Crystal; Symmetry; System; Method; Theoretical smallest direct gap [eV]; experiment
Bi2STe2; No. 8; -; HSE06@PBE; 0.920; Bi2STe2 (R-3m): band gap 0.22 eV (polycrystal, from the Seebeck coefficient against temperature)
C16H14IN3S2; No. 1; under 4.5 GPa pressure; DFT (LDA); 2.381; -
C4H12I4N2; No. 2; -; GW (G0W0@r2SCAN); 3.945; -
cubic potassium hexabromotellurate(IV); No. 225; -; evGW@r2SCAN; 4.113; -